First-principles data

AgHg2InS4 in I-42m, tetragonal, +3% uniaxial strain along [001], other dimensions held by DFT (r2SCAN) -> min. optical phonon freq. at Γ (imag. as negative) 27.18 cm-1
Na3LuF6 in R3, rhombohedral by PET-MAD-S 1.6+D3(BJ) (machine-learned potential) -> min. optical phonon freq. at Γ (imag. as negative) 138.1 cm-1
Sn7Se2Te5 in C2/m, monoclinic by DFT (r2SCAN) (remark: doubtful: differences from other cells or methods may come from unequal k-meshes, smearings or other settings) -> min. optical phonon freq. at Γ (imag. as negative) -54.66 cm-1
LaCu5 in F-43m, cubic by SOGGA -> min. optical phonon freq. at Γ (imag. as negative) 93.12 cm-1
Rb2LiMoF6 in Fm-3m, cubic, on the lattice of K2LiMoF6 by PET-OMat-S (machine-learned potential) -> min. optical phonon freq. at Γ (imag. as negative) 98.34 cm-1
Zn3Hg3Se2S4 in Cm, monoclinic by PET-MAD-S 1.6 (machine-learned potential) -> min. optical phonon freq. at Γ (imag. as negative) 20.87 cm-1
inverse spinel cadmium stannate in Imma, orthorhombic by DFT (r2SCAN) -> min. optical phonon freq. at Γ (imag. as negative) 61.04 cm-1, average lattice thermal conductivity at room temperature 9.096 W/(m K), average κL at room temperature (isotopically pure) 9.242 W/(m K)
ZnTl2SnAs4 in I-42m, tetragonal by DFT (LDA) -> min. optical phonon freq. at Γ (imag. as negative) 40.29 cm-1
CuIn4AlS8 in P-42m by HISS+SOC -> min. optical phonon freq. at Γ (imag. as negative) 55.17 cm-1
MnCoZn4 in P4/mmm, tetragonal, -3% uniaxial strain along [100], other dimensions held by DFT (r2SCAN) (remark: doubtful) -> min. optical phonon freq. at Γ (imag. as negative) 96.17 cm-1
TiAuZnAl in F-43m, cubic by SevenNet-l3i5 (machine-learned potential) -> min. optical phonon freq. at Γ (imag. as negative) 101.1 cm-1
CaInVF6 in P312, -1.5% uniaxial strain along [0001] by hybrid DFT (HSE06) -> min. optical phonon freq. at Γ (imag. as negative) 51.68 cm-1
AgZr6Sn in P-6m2, hexagonal by DFT-PBEsol -> min. optical phonon freq. at Γ (imag. as negative) 66.38 cm-1
tetragonal BaO2 in I4/mmm, -3% uniaxial strain along [100] by DFT-PBEsol -> min. optical phonon freq. at Γ (imag. as negative) 167.6 cm-1
Au3PS4 in P-43m, cubic by hybrid DFT (HSE06) -> min. optical phonon freq. at Γ (imag. as negative) -32.72 cm-1
ScAg2Si2 in I4/mmm, tetragonal by HISS -> min. optical phonon freq. at Γ (imag. as negative) 82.28 cm-1
InGaAsSb in Cc, monoclinic by DFT (r2SCAN) -> min. optical phonon freq. at Γ (imag. as negative) 54.35 cm-1
HgB2C8P8 in P-3m1 by r²SCAN+D3(BJ) -> min. optical phonon freq. at Γ (imag. as negative) -50.62 cm-1
AlNbO4 in P21212 by DFT (r2SCAN) -> min. optical phonon freq. at Γ (imag. as negative) 132.0 cm-1, average lattice thermal conductivity at room temperature 5.684 W/(m K), average κL at room temperature (isotopically pure) 5.685 W/(m K) [measured: AlNbO4 (C2/m): thermal conductivity 2 W/(m K) (polycrystal, 90.6% dense, 298 K, laser flash with DSC heat capacity)]
YRhPdIn in F-43m, cubic by PET-OMat-S (machine-learned potential) -> min. optical phonon freq. at Γ (imag. as negative) 89.43 cm-1
SrIrZn2 in R3m, rhombohedral by PET-OMat-S (machine-learned potential) -> min. optical phonon freq. at Γ (imag. as negative) 65.02 cm-1
YPb2SbO6 in C2/m, monoclinic by DFT (r2SCAN) -> min. optical phonon freq. at Γ (imag. as negative) -40.22 cm-1, direction-averaged optical dielectric constant 5.288, directionally averaged long-wavelength refractive index 2.300
CdScSe2 in R-3m by PET-OMat-S (machine-learned potential) -> min. optical phonon freq. at Γ (imag. as negative) 53.96 cm-1
Ga2Al5As2Sb5 in R3m, rhombohedral by MACE-MPA-0 (machine-learned potential) -> min. optical phonon freq. at Γ (imag. as negative) 27.56 cm-1